orthorhombic Mg<sub>5</sub>BeNiSe<sub>8</sub> in Immm, no. 71 was studied in PBE0, where its calculated energy gap equals 1.31 eV.
Cd3Hg2SeTe4 in R3m was studied in HSE06, where its calculated energy gap equals 0.64 eV.
Fe2Co7Pt3 in Cm (-2% biaxial strain in the (001) plane) was studied in HSE06 (remark: doubtful: the cells may be in different spin or electronic states, so their differences needn't come from the stated change), where its net magnetic moment μ equals 1.74 Bohr magnetons per atom.
Within PET-MAD-S 1.6 (machine-learned potential), La3S4 in Cmmm is found to have an E<sub>f</sub> of -2.44 eV atom⁻¹. Experiment gives La3S4 (I-43d) a formation enthalpy of -401 kcal/mol (298 K).
Within optPBE-vdW, monoclinic AuAg in P2<sub>1</sub>/m, no. 11 is found to have a volume per atom of 18.1 Å^3/atom.
tetragonal TiPt<sub>7</sub> in I4/mmm, no. 139 (+0.5% biaxial strain in the (001) plane) was studied in r2SCAN, where its strain component in the direction normal to (001) equals -0.603 %.
triclinic Zn<sub>2</sub>HgS<sub>3</sub> in P1, no. 1 was studied in HSE06, where its E<sub>f</sub> equals -0.55 eV atom⁻¹.
Within rVV10, monoclinic MoTaSnS<sub>6</sub> in Cm, no. 8 is found to have a calculated energy gap of 0.00 eV.
Within LDA, tetragonal TlCuSe in P4/nmm, no. 129 is found to have a volume per atom of 20.7 Å^3/atom.
Within PET-OMAD-S+D3(BJ) (machine-learned potential), monoclinic AsCl<sub>5</sub> (arsenic pentachloride) in C2/m, no. 12 (at 1.5 GPa) is found to have a volume per atom of 22.9 Å^3/atom.
Within r2SCAN+rVV10, trigonal Si<sub>2</sub>S<sub>3</sub> in P-31m, no. 162 is found to have a mass density of 2.633 g/cc, an average distance from each atom to its closest neighbor of 2.203 angstrom, an a of 5.928 angstrom, a unit cell dimension c of 6.314 angstrom and a mean distance d<sub>avg</sub> of the 3 nearest atoms from the S site of 2.372 angstrom.
orthorhombic Bi<sub>2</sub>TeO<sub>6</sub> in Cmce, no. 64 (at 9 GPa) was studied in SG4, where its calculated direct band gap equals 1.558 eV.
Within r2SCAN, Ruddlesden–Popper Sr3V2O7 in I4/mmm is found to have an a of 3.851 angstrom, a unit cell dimension c of 20.15 angstrom, a mass density of 5.299 g/cc, an average distance from each atom to its closest neighbor of 2.090 angstrom, a d<sub>min</sub>(Sr–first shell) of 2.502 angstrom and a maximum first-shell Sr–neighbour separation r<sub>max</sub> of 2.728 angstrom. In the lab, it shows a = 3.839, c = 20.262 Å (single crystal, single-crystal diffraction).
orthorhombic Mg<sub>3</sub>Pt<sub>3</sub>Zn<sub>2</sub> in Immm, no. 71 was studied in HSE06, where its D(E) averaged from about 0.2 eV below to about 0.2 eV above E<sub>F</sub> equals 0.222 states/eV per atom.
Within r2SCAN-L, rhombohedral Pd<sub>2</sub>Se<sub>3</sub> in R-3m, no. 166 is found to have a D(E) averaged from about 0.2 eV below to about 0.2 eV above E<sub>F</sub> of 0.338 states/eV per atom.
Within PBEsol, monoclinic MgCd<sub>2</sub>Sc<sub>6</sub>Pb<sub>3</sub> in C2/m, no. 12 (remark: without LO-TO splitting) is found to have a top zone-centre optical mode of 268 cm⁻¹.
Within PBEsol, AgCd2AlS4 in Ama2 is found to have an E<sub>f</sub> of -0.63 eV atom⁻¹.
Within HSE06, Co2IrPd in P21/m is found to have a D(E) averaged from about 0.2 eV below to about 0.2 eV above E<sub>F</sub> of 0.377 states/eV per atom, a DOS spin polarization near E<sub>F</sub> of -29.90 % and a maximum site-projected spin moment of 2.261 μB.
Fe2Si in P-3m1 (no spin) was studied in RPA@PBEsol (remark: doubtful: it includes the strain energy of another functional's geometry), where its energy relative to the ferromagnetically initialized state equals 209.3 meV per Fe atom.
Within MACE-MPA-0 (machine-learned potential), hexagonal CaSc<sub>2</sub>Zn<sub>6</sub> in P6/mmm, no. 191 is found to have a volume per atom of 18.7 Å^3/atom.
Fe2IrB3 in R32 was studied in HSE06, where its E<sub>f</sub> equals 0.17 eV atom⁻¹.
Within r2SCAN-L, cubic HfFeRhIn in F-43m, no. 216 (on the lattice of HfFeRhAl) is found to have a calculated energy gap of 0.00 eV.
Within r2SCAN, antiperovskite Ti<sub>3</sub>InN is found to have a volume per atom of 14.7 Å^3/atom.
USbSe in P4/nmm was studied in MACE-MPA-0 (machine-learned potential), where its volume per atom equals 24.9 Å^3/atom. Measurements on it find a volume of 25.20 Å³/atom (diffraction).
tetragonal YFeGa in P4/nmm, no. 129 (+2% biaxial strain in the (110) plane) was studied in rSCAN, where its calculated energy gap equals 0.00 eV.
Within HSE06, tetragonal ordered SnS<sub>0.2</sub>Se<sub>0.6</sub>Te<sub>0.2</sub> in I4mm, no. 107 (+1% uniaxial strain along [001]) is found to have a volume per atom of 28.3 Å^3/atom.
rhombohedral SrZnC<sub>2</sub>O<sub>6</sub> in R-3, no. 148 was studied in HSE06, where its E<sub>f</sub> equals -1.94 eV atom⁻¹.
tetragonal Pt<sub>2</sub>Pd<sub>3</sub>Cu in P4/mmm, no. 123 was studied in PET-OMat-S (machine-learned potential), where its volume per atom equals 14.8 Å^3/atom.
hexagonal Ni<sub>7</sub>Pd<sub>2</sub> in P-62m, no. 189 was studied in PET-OMat-S (machine-learned potential), where its volume per atom equals 12.1 Å^3/atom.
Within r2SCAN, tetragonal Ti<sub>2</sub>Fe<sub>2</sub>RhPtAl<sub>2</sub> in P-4m2, no. 115 (remark: doubtful) is found to have a D(E) averaged from about 0.2 eV below to about 0.2 eV above E<sub>F</sub> of 0.318 states/eV per atom, a DOS spin polarization near E<sub>F</sub> of 98.29 % and a maximum site-projected spin moment of 1.143 μB.
Within r2SCAN, monoclinic Zr<sub>2</sub>W<sub>2</sub>N<sub>3</sub> in C2/m, no. 12 (+1.6% uniaxial strain along [100], other dimensions held) is found to have a D(E) averaged from about 0.2 eV below to about 0.2 eV above E<sub>F</sub> of 0.242 states/eV per atom, a ΔE vs. the undeformed cell of 4.245 meV per atom and a uniaxial normal stress (compression negative) of 6.591 GPa.
Within PBEsol, monoclinic Cs<sub>3</sub>Tl<sub>2</sub>GaO<sub>6</sub> in C2/m, no. 12 (-0.75% biaxial strain in the (010) plane) is found to have a volume per atom of 16.6 Å^3/atom.